DFT results

Experiment gives bulk O3W (phase not stated) a band gap of 2.8 eV (orthorhombic).
Q: What does DFT-PBE give for a (100)-oriented surface of alpha-O3W in P4/ncc (13.2 Å slab)?
A: The theoretical band gap is 1.02 eV.

Q: What does DFT-PBEsol give for Si2TiW in Imm2?
A: The density of states within about 0.4 eV of the Fermi level is 0.440 states/eV per atom.

Task: estimate the PBE+D3 result for the (100) surface of AlB2N2P in Imm2 (4.0 Å film).
Answer: work function 4.76 eV

Q: What does MS2 give for Al9Nb3Ti4 in P4/mmm?
A: The density of states within about 0.4 eV of the Fermi level is 0.605 states/eV per atom.

Task: estimate the DFT-PBE result for a (11-20)-oriented surface of CdHgTe2 in R3m (4.7 Å slab).
Answer: surface energy 0.12 J/m2

Task: estimate the DFT-PBEsol result for CdF6H2Mg3 in C2/m.
Answer: mean distance from F to its 3 nearest neighbours 2.063 Å and mean distance from H to its 3 nearest neighbours 2.038 Å

Task: estimate the WC result for S-site I (I_S) (next to 2 Cd and 4 Mg) in CdMgS2 in P4/mmm (sublattice concentration 1/16) (remark: doubtful: it includes the strain energy of another functional's geometry).
Answer: substitution energy 1.31 eV

Q: What does rev-vdW-DF2 give for a neutral O vacancy (V_O) (next to 1 Cd, 1 Mg and 2 Sn) in CdMg2O4Sn in Pm (32-site supercell)?
A: The mean outward shift of the defect site's first shell of neighbours is -0.089 Å and the largest shift of a host atom is 0.477 Å.

Task: estimate the MACE-MPA-0 (machine-learned potential) result for Ti substituting for Hf in HfO2 in P42/nmc (under +0.5% of biaxial strain in the (001) plane, 1 in 8).
Answer: substitution energy 1.78 eV

Task: estimate the DFT (LDA) result for a (11-20)-oriented surface of C2HfSi in R3m (5.0 Å slab).
Answer: ionization energy 4.00 eV

Q: What does PBEsol+D3(BJ) give for a (11-20)-oriented surface of Al2As5GaIn2 in R3m (6.2 Å slab) (remark: doubtful: it includes the strain energy of another functional's geometry)?
A: The surface energy is 0.96 J/m2.

Task: estimate the DFT (LDA) result for a (001)-oriented surface of In in Cmce (12.6 Å slab) (remark: doubtful).
Answer: density of states within about 0.2 eV of the Fermi level 0.382 states/eV per atom

Task: estimate the DFT (LDA) result for a (001)-oriented surface of C11b NbSi2 (4.1 Å slab).
Answer: density of states within about 0.2 eV of the Fermi level 0.776 states/eV per atom

Q: What does DFT-PBE give for neutral Se on the S site (Se_S) in Pb2SSe in P3m1 (36-atom supercell, referenced to the pure elements) (remark: doubtful: it includes the strain energy of another functional's geometry)?
A: The formation energy is 0.15 eV.

Task: estimate the DFT-PBE result for a (100)-oriented surface of AsNbPTa in Imm2 (6.7 Å slab).
Answer: density of states within about 0.2 eV of the Fermi level 0.498 states/eV per atom

Task: estimate the PET-OMAD-S (machine-learned potential) result for the (0001) surface of Lu in P63/mmc (21.9 Å film).
Answer: surface energy 1.20 J/m2

Task: estimate the r2SCAN+rVV10 result for a (100)-oriented surface of AuZr2 in I4/mmm (5.0 Å slab) (remark: doubtful: it includes the strain energy of another functional's geometry).
Answer: surface energy 2.08 J/m2

Q: What does DFT-PBEsol give for a neutral vanadium vacancy (Vac_V) (next to 1 F and 5 O) in F5O7V6 in Amm2 (36-site supercell)?
A: The mean outward shift of the defect site's first shell of neighbours is 0.195 Å and the largest shift of a host atom is 0.288 Å.

Task: estimate the DFT-r2SCAN result for BaO6SrTiZr in F-43m.
Answer: formation energy -3.50 eV/atom

Q: What does DFT-PBEsol give for MgZn in Pmma?
A: The density of states within about 0.4 eV of the Fermi level is 0.256 states/eV per atom.

Task: estimate the DFT-PBEsol result for O6SnSr2Ti in P4/mmm.
Answer: volume 12.6 Å³/atom

Task: estimate the EAM (force field) result for AgAl4Ni3 in R-3m (remark: doubtful: it relaxed to a cell whose proportions differ from the given one's by over 8%).
Answer: volume 14.8 Å³/atom

Task: estimate the DFT-PBEsol result for a (001)-oriented surface of naquite (FeSi) (11.1 Å slab) (remark: doubtful).
Answer: surface energy 2.70 J/m2

Task: estimate the PBE+D3 result for AsIn3P2 in Cmc2_1.
Answer: hole mass (harmonic mean over directions) 0.096 m_e

When BaCl2 (Fm-3m) is measured, the volume is 32.95 Å³/atom (diffraction).
Task: estimate the DFT-PBEsol result for cubic BaCl2.
Answer: volume 31.4 Å³/atom

Q: What does DFT-r2SCAN give for Si-site Al (Al_Si) (site 6 of 6) in GeSi in P1 (sublattice concentration 1/24)?
A: The lattice constant a is 3.929 Å, the lattice constant b is 6.805 Å, the lattice constant c is 10.40 Å, the mean distance from the doped site to its 4 nearest neighbours is 2.435 Å and the change in volume per atom is 0.452 %.

Q: What does DFT-PBEsol give for Zr3Si2GeN8 in C2?
A: The mean electron effective mass is 0.70 m_e.

Q: What does DFT-PBEsol give for a (11-20)-oriented surface of AsGaInSb in P3m1 (4.3 Å slab)?
A: The surface energy is 0.43 J/m2.

Q: What does DFT-PBE give for a (11-20)-oriented surface of As2BeSn in R3m (5.9 Å slab)?
A: The work function is 5.07 eV.

Task: estimate the MACE-MPA-0 (machine-learned potential) result for La2LuO6Y in Cm.
Answer: formation energy -3.61 eV/atom

Q: What does DFT-PBEsol give for Zr-site Hf (Hf_Zr) in CoNiSi2Zr in I-4m2 (sublattice concentration 1/5)?
A: The density of states within about 0.4 eV of the Fermi level is 0.652 states/eV per atom, the spin polarisation near the Fermi level is 1.72 % and the largest spin moment on one atom is 0.395 μB.

Experimentally, Co (Fm-3m) has a mean surface energy of 2.282 J/m² (high temperature, near melting point).
Q: What does CHGNet 0.3.0 (machine-learned potential) give for the (110) surface of Co in Fm-3m (7.3 Å film)?
A: The surface energy is 1.70 J/m2.